Simulation summary

We ran HSE12s+SOC on Ba2TlSbO6 (I4/m, no. 87) and found that its computed smallest direct gap is 1.865 eV.
We ran LDA on CaSnO3 (R-3) (-1% biaxial strain in the (0001) plane) and found that its volume is 13.0 Å³ per atom. Experimentally, unstrained CaSnO3 (R-3) has a volume of 13.29 Å³/atom (diffraction).
When CaCuGa2Si (Imm2, no. 44) is calculated with LDA, the computed band gap is 0.00 eV.
We ran PET-OMat-S (machine-learned potential) on zirconium carbosulfide MAX phase (ε_biax = -1.5% in the (10-10) plane) and found that its energy relative to the unstrained cell is 7.794 meV/atom and its mean in-plane stress, positive in tension is -5.421 GPa.
We ran r²SCAN on Nb4TaC2N3 (P-6m2) and found that its resistivity from phonons at 300 K (in the basal plane) is 24.65 μΩ cm, its resistivity from phonons at 300 K (along c) is 291.1 μΩ cm, its electron-phonon coupling constant λ is 0.447 and its electrons' mean free path at 300 K is 4.647 nm.
When Ni2Si (dinickel silicide) (Pmmn, no. 59) is calculated with HSE06, the density of states within about 0.2 eV of the Fermi level is 0.226 states/eV per atom.
When K2Tl3InI6 (C2, no. 5) is calculated with PBEsol, the elastic Debye temperature is 107.5 K.
When Zr2Nb2VN5 (P3m1, no. 156) (in the Ta2Nb2VN5 lattice) is calculated with r²SCAN, the mean distance to the nearest neighbour is 2.169 Å and the mean distance from the Zr site to its 6 nearest neighbours is 2.265 Å.
When InAl4Sb5 (I-4) is calculated with r²SCAN, the density is 4.530 g/cm³, the mean distance to the nearest neighbour is 2.689 Å, the lattice constant a is 9.876 Å, the lattice constant c is 6.250 Å and the mean distance from the Sb site to its 4 nearest neighbours is 2.707 Å.
We ran PET-MAD-S 1.6 (machine-learned potential) on Hf2TiGeC4 (P3m1, no. 156) and found that its bulk modulus is 150 GPa.
When Sr2Al3Zn (R-3m, no. 166) is calculated with r²SCAN, the formation energy is -0.26 eV per atom.
When Co3AlGa2 (P-3m1, no. 164) is calculated with PBEsol+DMFT, the largest lasting moment of a d shell in the paramagnet is 0.190 μB, the largest instantaneous moment of a d shell is 1.357 μB and the mass enhancement of the quasiparticles is 1.454.
We ran r²SCAN on K2NaP (F-43m, no. 216) and found that its density is 2.045 g/cm³, its mean distance to the nearest neighbour is 3.266 Å, its lattice constant a is 7.543 Å and its mean distance from the P site to its 8 nearest neighbours is 3.266 Å.
When BaSrTe2 (R-3m, no. 166) (-1.5% strain applied along the [11-20] axis) is calculated with SG4, the volume is 38.6 Å³ per atom.
When Ta2C (P-31m) is calculated with r²SCAN, the lowest optical phonon at the zone centre (negative if imaginary) is 115.2 cm⁻¹.
We ran MS2 on RbMg4Sb3 (P4/mmm, no. 123) and found that its computed smallest direct gap is 1.242 eV.
When Mg4SnSiO8 (F-43m, no. 216) is calculated with PET-OMAD-S (machine-learned potential), the longitudinal speed of sound in a polycrystal is 7.831 km/s, the transverse speed of sound in a polycrystal is 4.236 km/s and the elastic Debye temperature is 643.9 K.
When Pd4Au4Ge (I4/mmm, no. 139) is calculated with WC, the computed band gap is 0.00 eV.
When Y3Fe2Mg (P4/mmm, no. 123) is calculated with optB88-vdW+SOC (remark: doubtful), the net magnetic moment is 0.00 μB per atom.
When Ta2Si (ditantalum silicide) (I4/mcm, no. 140) (ε_biax = +1.2% in the (110) plane) is calculated with OFR2, the density of states within about 0.2 eV of the Fermi level is 0.550 states/eV per atom, the energy relative to the unstrained cell is 5.845 meV/atom and the mean in-plane stress, positive in tension is 4.851 GPa.
When AgRuAu2 (I-4m2) is calculated with r²SCAN+SOC, the density of states within about 0.2 eV of the Fermi level is 0.703 states/eV per atom, the largest spin moment on one atom is 2.060 μB and the largest orbital moment on one atom, in size is 0.063 μB.
We ran PBEsol on hcp Mg (P63/mmc) and found that its resistivity times mean free path, ρλ (in the basal plane) is 9.557 10⁻¹⁶ Ω m² and its resistivity times mean free path, ρλ (along c) is 9.204 10⁻¹⁶ Ω m².
When Ba2P (Fm-3m) is calculated with r²SCAN-L, the computed band gap is 0.00 eV.
When Sr5CaO6 (C2/m) is calculated with HSE06+BSE, the refractive index at 589 nm with excitons is 2.004.